First-principles data

ilmenite-type LiNbO3 [R-3, No. 148], (11-20)-plane biaxial strain: +2%, cell clamped out of plane by optB88-vdW => energy relative to the unstrained cell 5.000 meV/atom, mean in-plane stress, positive in tension 3.359 GPa
Cu5Si [P-62m] by DFT-PBEsol => volume 11 Å³ per atom
monoclinic AuCu2 [C2/m, No. 12] by hybrid DFT (HSE06) => density of states within about 0.4 eV of the Fermi level 0.222 states/eV per atom
monoclinic Na2PbGeSe4 [Cm, No. 8] by PBEsol+D3(BJ) => mean electron effective mass 0.34 electron masses
RbCdIrBr4Cl2 [C2], +2.4% biaxial strain in the (100) plane by DFT (r2SCAN) => energy relative to the unstrained cell 2.546 meV/atom, mean in-plane stress, positive in tension 0.496 GPa
monoclinic La4Se3SCl4 [Pm, No. 6] by SevenNet-l3i5 (machine-learned potential) => formation energy -2.2 eV per atom
InGa2P2As [I-4m2], at 3 GPa by vdW-DF3-opt2 => theoretical band gap 0.7 eV
TiMoRu [P4/nmm] by DFT (r2SCAN) => density of states within about 0.2 eV of the Fermi level 0.702 states/eV per atom, Drude plasma energy (mean over directions) 4.626 eV, Drude plasma energy (in the basal plane) 5.172 eV, Drude plasma energy (along c) 3.269 eV, resistivity times mean free path, ρλ (mean over directions) 11.74 10⁻¹⁶ Ω m², resistivity times mean free path, ρλ (in the basal plane) 9.458 10⁻¹⁶ Ω m²
hexagonal ErSi2 [P6/mmm, No. 191] by DFT (LDA) (remark: not the ground state) => density of states within about 0.2 eV of the Fermi level 5.021 states/eV per atom, mean Fermi velocity 0.450 10⁵ m/s, spin polarisation near the Fermi level -94.00 %, largest spin moment on one atom 2.332 μB
hexagonal Cu3N [P6_322, No. 182] by vdW-DF-C09 => volume 11 Å³ per atom [lab value: Cu3N (Pm-3m): volume 13.87 Å³/atom (diffraction)]
Hg8Se5Te3 [P3m1] by PET-OMAD-S (machine-learned potential) => elastic constant C44 10.44 GPa, Poisson's ratio (Hill average) 0.377, longitudinal speed of sound in a polycrystal 2.778 km/s, transverse speed of sound in a polycrystal 1.236 km/s, elastic Debye temperature 132.2 K
cubic BaSrCrTaO6 [F-43m, No. 216], 8 GPa by DFT-PBEsol (remark: not the ground state) => lowest optical phonon at the zone centre (negative if imaginary) 65.46 cm⁻¹
hexagonal BaSi2 [P6/mmm, No. 191], uniaxial [11-20] strain of +1%, laterally clamped by DFT-PBEsol => theoretical band gap 0.0 eV [lab value: unstrained BaSi2 (orthorhombic BaSi2 type, Pnma): band gap 1.3 eV (300 K, indirect)]
monoclinic Zn5S2SeTe2 [Cm, No. 8] by GW (G0W0@r2SCAN) => theoretical smallest direct gap 2.264 eV
monoclinic InB2NSb2 [Cm, No. 8] by hybrid DFT (HSE06) => theoretical band gap 0.0 eV
In2ZrF6 [P-3m1], -3.6% biaxial strain in the (0001) plane, other dimensions held by HSE06+BSE => binding energy of the lowest direct exciton 0.594 eV, energy of the lowest bright exciton 3.793 eV, refractive index at 589 nm with excitons 2.211
tetragonal PdAuIn4 [P4/mmm, No. 123] by DFT (r2SCAN) => resistivity at 300 K 7 μΩ cm
trigonal Cs2Y2S3Te [P3m1, No. 156], -4.5% biaxial strain parallel to (0001) by DFT (r2SCAN) => volume 29 Å³ per atom
tetragonal W5Mo4 [I4/mmm, No. 139], (100)-plane biaxial strain: -3%, cell clamped out of plane by hybrid DFT (HSE06) => density of states within about 0.2 eV of the Fermi level 0.377 states/eV per atom, energy relative to the unstrained cell 71.47 meV/atom, mean in-plane stress, positive in tension -25.99 GPa
tetragonal Mg3Cd3S4Se2 [P4mm, No. 99] by DFT (r2SCAN) => mean electron effective mass 0.30 electron masses
monoclinic Mg2PtAuGa [C2/c, No. 15] by DFT (r2SCAN) => density 9.361 g/cm³, mean distance to the nearest neighbour 2.606 Å, lattice constant a 8.954 Å, lattice constant b 5.439 Å, lattice constant c 8.425 Å, β of the conventional cell 118.0 °
hexagonal Sc3Zn4Si2 [P-62m, No. 189] by HSE12s => volume 17 Å³ per atom
orthorhombic SiGeC2 [Ama2, No. 40] by AM05 => density of states within about 0.4 eV of the Fermi level 0.293 states/eV per atom
CaLaTi4Ir6 [I4/mmm] by DFT (LDA) => density of states within about 0.4 eV of the Fermi level 0.626 states/eV per atom